Calculated properties

TiMoN2 in R-3m
functional: r²SCAN
D(E) averaged from about 0.2 eV below to about 0.2 eV above E_F: 0.511 states/eV per atom
average electron speed at the Fermi level: 5.495 10⁵ m/s

TaWCo6 in P-6m2, -3.6% biaxial strain in the (11-20) plane
functional: PBEsol
D(E) averaged from about 0.2 eV below to about 0.2 eV above E_F: 0.889 states/eV per atom
strain energy per atom: 54.88 meV atom⁻¹

ZrWMo2N4 in P2/m
functional: rVV10
D(E) averaged from about 0.2 eV below to about 0.2 eV above E_F: 0.467 states/eV per atom

CoAl in P213, +1% uniaxial strain along [001], other dimensions held
functional: PBEsol
D(E) averaged from about 0.2 eV below to about 0.2 eV above E_F: 0.792 states/eV per atom
strain energy per atom: 1.102 meV atom⁻¹
uniaxial stress (tension positive): 3.046 GPa

Ga3AlAs2Bi2 in Pm, +2% biaxial strain in the (001) plane
functional: r²SCAN
D(E) averaged from about 0.2 eV below to about 0.2 eV above E_F: 0.059 states/eV per atom

AuNiO2 in P-4m2, [110] axis strained by +3.6%, remaining dimensions unchanged
functional: PBEsol
D(E) averaged from about 0.2 eV below to about 0.2 eV above E_F: 0.679 states/eV per atom
strain energy per atom: 7.433 meV atom⁻¹
uniaxial stress (tension positive): 5.732 GPa

W3Mo2 in Fmmm
functional: PBEsol
D(E) averaged from about 0.2 eV below to about 0.2 eV above E_F: 0.514 states/eV per atom

fcc Ni
functional: PBE+SOC
D(E) averaged from about 0.2 eV below to about 0.2 eV above E_F: 1.681 states/eV per atom
average electron speed at the Fermi level: 2.772 10⁵ m/s
largest single-site spin moment (m_max): 0.673 Bohr magnetons
measured: ordered moment 0.6 μB (for Ni, reduced to saturation at 0 K)

HfPtS2Te2, ultrathin sheet, +3% in-plane uniaxial strain perpendicular to the shortest lattice vector
functional: PBE
remark: doubtful
D(E) averaged from about 0.2 eV below to about 0.2 eV above E_F: 0.198 states/eV per atom

SnSTe, ultrathin sheet
functional: LDA
remark: doubtful
D(E) averaged from about 0.2 eV below to about 0.2 eV above E_F: 0.267 states/eV per atom

Ni4SiGe3 in Pm, +2% uniaxial strain along [001], other dimensions held
functional: PBEsol
D(E) averaged from about 0.2 eV below to about 0.2 eV above E_F: 0.317 states/eV per atom
strain energy per atom: 2.971 meV atom⁻¹
uniaxial stress (tension positive): 4.037 GPa

NbAl in Cmmm
functional: PBEsol
D(E) averaged from about 0.2 eV below to about 0.2 eV above E_F: 0.458 states/eV per atom
average electron speed at the Fermi level: 5.360 10⁵ m/s
Voigt–Reuss–Hill shear modulus: 76.00 GPa
Hill-averaged Young's modulus: 195.3 GPa
isotropic Poisson ratio (VRH): 0.285
v_L (polycrystal): 6.472 km/s

SnGe5Si2 in R3m
functional: r²SCAN
D(E) averaged from about 0.2 eV below to about 0.2 eV above E_F: 0.030 states/eV per atom

AgAuCuBi in P3m1
functional: r²SCAN
D(E) averaged from about 0.2 eV below to about 0.2 eV above E_F: 0.395 states/eV per atom
average electron speed at the Fermi level: 8.084 10⁵ m/s

VRuSi in F-43m
functional: r²SCAN
D(E) averaged from about 0.2 eV below to about 0.2 eV above E_F: 1.425 states/eV per atom
average electron speed at the Fermi level: 2.405 10⁵ m/s

LaNbSe4 in P-4m2
functional: r²SCAN
D(E) averaged from about 0.2 eV below to about 0.2 eV above E_F: 0.186 states/eV per atom

CuInSn2 in P-3m1, same cell size and shape as AuInSn2
functional: PBEsol
D(E) averaged from about 0.2 eV below to about 0.2 eV above E_F: 0.383 states/eV per atom
average electron speed at the Fermi level: 8.873 10⁵ m/s

RuAl in Pm-3m, same cell size and shape as NiAl
functional: PBE
D(E) averaged from about 0.2 eV below to about 0.2 eV above E_F: 0.685 states/eV per atom

CoCu2Sn in P4/mmm
functional: LDA
D(E) averaged from about 0.2 eV below to about 0.2 eV above E_F: 0.726 states/eV per atom
average electron speed at the Fermi level: 3.443 10⁵ m/s
largest single-site spin moment (m_max): 0.000 Bohr magnetons

RuIrCo2 in C2/m, uniaxially strained by +0.8% along [010]
functional: PBE
D(E) averaged from about 0.2 eV below to about 0.2 eV above E_F: 1.461 states/eV per atom
average electron speed at the Fermi level: 3.286 10⁵ m/s
near-E_F spin polarization: -9.00 %
largest single-site spin moment (m_max): 1.234 Bohr magnetons
strain energy per atom: 0.959 meV atom⁻¹
uniaxial stress (tension positive): 3.052 GPa

YScPb in I4/mmm, -0.75% (001) biaxial strain
functional: LDA
D(E) averaged from about 0.2 eV below to about 0.2 eV above E_F: 1.405 states/eV per atom

ReMoO6 in P4mm
functional: PBEsol
D(E) averaged from about 0.2 eV below to about 0.2 eV above E_F: 0.165 states/eV per atom
Voigt–Reuss–Hill shear modulus: 104.1 GPa
Hill-averaged Young's modulus: 269.6 GPa
C11: 365.4 GPa
C12: 233.6 GPa
C13: 114.3 GPa

δ′-Ti2N in I41/amd, +2% biaxial strain in the (100) plane
functional: PBE
D(E) averaged from about 0.2 eV below to about 0.2 eV above E_F: 0.410 states/eV per atom

Pb3Hg2Te5 in C2/m, -1.2% (100) biaxial strain
functional: PBE
D(E) averaged from about 0.2 eV below to about 0.2 eV above E_F: 0.276 states/eV per atom

ZrN in P63/mmc, uniaxially strained by +1% along [0001]
functional: rev-vdW-DF2
D(E) averaged from about 0.2 eV below to about 0.2 eV above E_F: 0.282 states/eV per atom
strain energy per atom: 1.885 meV atom⁻¹
uniaxial stress (tension positive): 4.636 GPa

cubic antiperovskite Cu3PdN, +3% (110) biaxial strain
functional: rSCAN
D(E) averaged from about 0.2 eV below to about 0.2 eV above E_F: 0.098 states/eV per atom

CrTiCN in P4/mmm
functional: LAK
D(E) averaged from about 0.2 eV below to about 0.2 eV above E_F: 0.335 states/eV per atom
average electron speed at the Fermi level: 4.742 10⁵ m/s
near-E_F spin polarization: 41.33 %
largest single-site spin moment (m_max): 2.441 Bohr magnetons

NbCrAlC in P-6m2, +1.6% biaxial strain in the (11-20) plane
functional: AM05
D(E) averaged from about 0.2 eV below to about 0.2 eV above E_F: 0.703 states/eV per atom

Ni3Cu3Sn2 in R-3m, under 20 GPa
functional: PBEsol
D(E) averaged from about 0.2 eV below to about 0.2 eV above E_F: 0.384 states/eV per atom

SrCaScIrO6 in F-43m
functional: LAK
D(E) averaged from about 0.2 eV below to about 0.2 eV above E_F: 0.250 states/eV per atom
near-E_F spin polarization: -99.95 %
largest single-site spin moment (m_max): 1.211 Bohr magnetons

CoCuSi2 in Pmc21, +2.25% (001) biaxial strain
functional: PBEsol
D(E) averaged from about 0.2 eV below to about 0.2 eV above E_F: 0.328 states/eV per atom
avg. in-plane stress (+ = tension): 4.252 GPa

WZrS4 in P-6m2
functional: PBE+rVV10L
remark: doubtful
D(E) averaged from about 0.2 eV below to about 0.2 eV above E_F: 0.187 states/eV per atom